First-principles data

When Re3N (P-6m2) is measured, the bulk modulus is 395 GPa (hexagonal, powder, experimental bulk modulus from cited work). According to the RPA on the bulk modulus (on r2SCAN's orbitals), Re₃N in No. 187 has a bulk modulus by the RPA of 393 GPa.